Q: What does GFN1-xTB (tight binding) give for Si3C in P-3m1 (+3% uniaxial strain along [11-20], other dimensions held) (remark: without LO-TO splitting)?
A: The maximum zone-center phonon frequency (no LO-TO splitting) is 644 1/cm.

Task: estimate the r²SCAN result for HgGaAlS3Se in P1 (-1% biaxial strain in the (010) plane) (remark: without LO-TO splitting).
Answer: maximum zone-center phonon frequency (no LO-TO splitting) 447 1/cm

Task: estimate the GGA-PBEsol result for Na3ClF2 in P-3m1 (remark: without LO-TO splitting).
Answer: maximum zone-center phonon frequency (no LO-TO splitting) 318 1/cm

Task: estimate the r²SCAN result for the lanthanum rhodium indium boride LaRh2In2B in P4/mmm (remark: without LO-TO splitting).
Answer: maximum zone-center phonon frequency (no LO-TO splitting) 421 1/cm

Task: estimate the GGA-PBEsol result for the sodium platinum selenide NaPt2Se3 in R-3m (remark: without LO-TO splitting).
Answer: maximum zone-center phonon frequency (no LO-TO splitting) 230 1/cm

Q: What does MACE-MPA-0 (machine-learned potential) give for intermetallic Ag3Pt5 in Amm2 (remark: without LO-TO splitting)?
A: The maximum zone-center phonon frequency (no LO-TO splitting) is 179 1/cm.

Task: estimate the r²SCAN result for rock-salt PbSe in Fm-3m (-1.2% uniaxial strain along [111]) (remark: without LO-TO splitting).
Answer: maximum zone-center phonon frequency (no LO-TO splitting) 39 1/cm
Experiment gives unstrained PbSe (NaCl type, Fm-3m) a zone-centre TO phonon of 44 cm⁻¹ (77 K).

Q: What does HSE06 give for intermetallic ZrNb2Al2 in P4/mbm (remark: without LO-TO splitting)?
A: The maximum zone-center phonon frequency (no LO-TO splitting) is 454 1/cm.

Q: What does MACE-MPA-0 (machine-learned potential) give for intermetallic LaTiPt2Al in I-4m2 (remark: without LO-TO splitting)?
A: The maximum zone-center phonon frequency (no LO-TO splitting) is 277 1/cm.

Task: estimate the LDA result for the aluminum tin selenide AlSnSe3 in P-31m (on the lattice of InSnSe3) (remark: without LO-TO splitting).
Answer: maximum zone-center phonon frequency (no LO-TO splitting) 297 1/cm

Q: What does LDA give for galena (PbS) in Fm-3m (+2% biaxial strain in the (111) plane) (remark: without LO-TO splitting)?
A: The maximum zone-center phonon frequency (no LO-TO splitting) is 83 1/cm.
In experiments on unstrained PbS (Fm-3m), the highest zone-centre phonon is 65 cm⁻¹ (at 300 K).

Q: What does BLYP give for Ca2LaS3 in P-3m1 (remark: without LO-TO splitting)?
A: The maximum zone-center phonon frequency (no LO-TO splitting) is 283 1/cm.

Task: estimate the rVV10 result for Nb2SnS2Se4 in P3m1 (remark: without LO-TO splitting).
Answer: maximum zone-center phonon frequency (no LO-TO splitting) 329 1/cm

Task: estimate the GGA-PBEsol result for the magnesium zinc cadmium selenide Mg2ZnCdSe4 in I-4 (remark: without LO-TO splitting).
Answer: maximum zone-center phonon frequency (no LO-TO splitting) 294 1/cm

Task: estimate the PET-OMAD-S (machine-learned potential) result for Y6AlGaSe4 in C2/m (+1% biaxial strain in the (001) plane) (remark: without LO-TO splitting).
Answer: maximum zone-center phonon frequency (no LO-TO splitting) 291 1/cm

Task: estimate the GGA-PBEsol result for Mg2SiO4 in Fddd (remark: without LO-TO splitting).
Answer: maximum zone-center phonon frequency (no LO-TO splitting) 967 1/cm
Measurements on Mg2SiO4 (Fd-3m) find a highest zone-centre phonon of 834 cm⁻¹ (Raman).